{"compound": "KSrIn3P4", "space_group": "P-43m", "method": "DFT-PBEsol", "volume [Å³/atom]": 29.4}
{"compound": "monoclinic NbTa₃C₄", "space_group": "C2/m", "system": "uniaxial strain ∥ [001]: +0.5%", "method": "DFT-PBEsol", "density of states within about 0.2 eV of the Fermi level [states/eV per atom]": 0.332}
{"compound": "rhombohedral CdPbSSe", "space_group": "R3m", "system": "under biaxial strain of +3% in the (0001) plane", "method": "vdW-DF-C09", "hole mass (harmonic mean over directions) [m_e]": 0.534, "energy relative to the unstrained cell [meV/atom]": 13.59, "mean in-plane stress, positive in tension [GPa]": 2.859}
{"compound": "tetragonal Ti₂BiKO₆", "space_group": "I4̄2m", "method": "r2SCAN+rVV10", "theoretical smallest direct gap [eV]": 2.527, "expt.": "K0.5Bi0.5TiO3 (alloy, P4mm): optical gap 3.01 eV (ceramic, direct-gap Tauc plot, UV-visible Tauc plot)"}
{"compound": "SiGe7", "space_group": "Pmm2", "system": "+2.25% shear strain between [100] and [010]", "method": "Tersoff (force field)", "lowest optical phonon at the zone centre (negative if imaginary) [cm⁻¹]": 109.2}
{"compound": "rhombohedral bismuth oxysulfide (Bi₂O₂S)", "space_group": "R3m", "method": "rev-vdW-DF2", "volume [Å³/atom]": 19.3}
{"compound": "trigonal Ga₄TeSe₂S", "space_group": "P3m1", "method": "PBEsol+D3(BJ)", "volume [Å³/atom]": 23.8}
{"compound": "cubic Ga₄Sb₃As", "space_group": "P4̄3m", "system": "lattice fixed to that of Ga₄Sb₃P", "method": "DFT-PBEsol", "remark": "doubtful", "density of states within about 0.2 eV of the Fermi level [states/eV per atom]": 0.036}
{"compound": "trigonal Zn₂CaP₂", "space_group": "P3̄m1", "system": "[0001] axis strained by -3%, remaining dimensions unchanged", "method": "DFT-PBEsol", "lowest optical phonon at the zone centre (negative if imaginary) [cm⁻¹]": 95.19}
{"compound": "trigonal Ga₂TeSe", "space_group": "P3̄m1", "system": "under biaxial strain of -2% in the (0001) plane", "method": "HSE06@PBE", "theoretical band gap [eV]": 1.15, "expt.": "GaTe0.5Se0.5 (alloy, monoclinic, C2/m): band gap 1.8 eV (nanostructure, photoluminescence)"}
{"compound": "rock-salt potassium bromide", "method": "DFT-PBEsol", "remark": "without LO-TO splitting", "highest zone-center phonon frequency [cm-1]": 114, "expt.": "KBr (Fm-3m): highest zone-centre phonon 115 cm⁻¹ (film, far-infrared transmission)"}
{"compound": "orthorhombic SnSi₂O₆", "space_group": "C222", "system": "P = 5 GPa", "method": "DFT-r2SCAN", "theoretical band gap [eV]": 4.09}
{"compound": "trigonal MoW₃S₂Se₆", "space_group": "P3m1", "system": "uniaxial strain ∥ [11̄00]: -1%", "method": "PBE+D3(BJ)", "mean transverse strain [%]": 0.172}
{"compound": "Al2H3P3O9", "space_group": "P63/m", "method": "DFT-PBE", "mean electron effective mass [m_e]": 0.93}
{"compound": "VPtSi", "space_group": "F-43m", "system": "on the lattice of VCoSi", "method": "rSCAN", "density of states within about 0.2 eV of the Fermi level [states/eV per atom]": 0.502, "mean Fermi velocity [10⁵ m/s]": 2.583, "spin polarisation near the Fermi level [%]": 84.43, "largest spin moment on one atom [μB]": 0.920}
{"compound": "CuPt-ordered GaInP₂", "method": "DFT-PBE", "volume [Å³/atom]": 24.1}